First-principles data

Crystal; Space group; Case; Theory; Remark; Result; measured
PbSn4S5; I4/mmm; +1.6% biaxial strain in the (001) plane, other dimensions held; MACE-MPA-0 (machine-learned potential); -; "energy relative to the unstrained cell 5.435 meV/atom; mean in-plane stress, positive in tension 2.046 GPa"; -
GeSi2N4; Pm; +2.4% biaxial strain in the (001) plane; PBEsol; -; calculated smallest direct gap 3.528 eV; -
AuCr2O4Ru; #12; -; PBE; not the ground state; formation energy -1.12 eV per atom; -
Ca3La3Sn2; #47; biaxially strained by -3% in the (001) plane; PBEsol; -; "lattice constant a 4.759 Å; lattice constant b 4.816 Å; lattice constant c 10.28 Å; density 5.460 g/cm³; mean distance to the nearest neighbour 3.386 Å; shortest distance from La to its first shell of neighbours 3.385 Å"; -
PtS8Ti3; #166; -; PBE; without LO-TO splitting; highest zone-center phonon 354 cm⁻¹; -
CdMg4O6Zn; #164; -; PBEsol; -; "lattice constant a 3.039 Å; lattice constant c 15.02 Å; density 5.128 g/cm³; mean distance to the nearest neighbour 2.131 Å; shortest distance from O to its first shell of neighbours 2.099 Å; longest distance from O to its first shell of neighbours 2.324 Å"; -
cubic perovskite STO; -; biaxially strained by +1% in the (111) plane; PBE; -; "lowest optical phonon at the zone centre (negative if imaginary) -165.9 cm⁻¹; mean electronic relative permittivity 6.391; long-wavelength refractive index (mean over directions) 2.528; birefringence (extraordinary less ordinary index) -0.012"; "unstrained SrTiO3 (Pm-3m): electronic permittivity = 6.2 (from n squared); unstrained SrTiO3 (cubic, Pm-3m): refractive index = 2.409 (at 589 nm, synthetic); unstrained SrTiO3 (phase not stated): size of the birefringence = 0.001 (single crystal, 99% 18O-substituted, ferroelectric, approximate low-temperature maximum, zero field, rotating analyzer)"
ZnAl4; R-3m; -; PBE; -; density of states within about 0.2 eV of the Fermi level 0.378 states/eV per atom; -
Pb3S2Se3Sn2; #160; -; PBEsol; -; "shear modulus (Hill average) 31.46 GPa; Young's modulus (Hill average) 79.53 GPa; elastic constant C11 96.03 GPa; elastic constant C12 28.71 GPa; elastic constant C13 43.88 GPa; elastic constant C33 80.24 GPa"; -
ordered In0.5Ga0.5Te; -; ultrathin sheet; PBE; doubtful; electron affinity 4.10 eV; -
γ-silicon nitride; -; -; PBE+D3; doubtful; hole mass (harmonic mean over directions) 0.740 m_e; -
Pb2ScTaO6; P4/mmm; at 8 GPa; r²SCAN; -; "lattice constant a 4.004 Å; lattice constant c 8.070 Å; density 9.452 g/cm³; mean distance to the nearest neighbour 2.120 Å; shortest distance from Pb to its first shell of neighbours 2.678 Å; longest distance from Pb to its first shell of neighbours 3.016 Å"; -
AsCa3O8P; #160; uniaxial [11-20] strain of +1%; PBE; -; electron effective mass 0.51 electron masses; -
calcium sulfate (CaSO4); #216; uniaxial [001] strain of +0.5%; PBE; "doubtful: differences from other cells or methods may come from unequal k-meshes, smearings or other settings; without LO-TO splitting"; highest zone-center phonon 1071 cm⁻¹; unstrained CaSO4 (Cmcm): highest zone-centre phonon = 1160 cm⁻¹ (Raman)
Fe3GaO6; #146; -; PBE; -; volume 10.2 Å³ per atom; -
zinc-blende ZnS; #216; biaxially strained by -1.2% in the (001) plane; PBE; without LO-TO splitting; highest zone-center phonon 267 cm⁻¹; unstrained ZnS (F-43m): highest zone-centre phonon = 276.9 cm⁻¹ (inelastic neutron scattering at room temperature)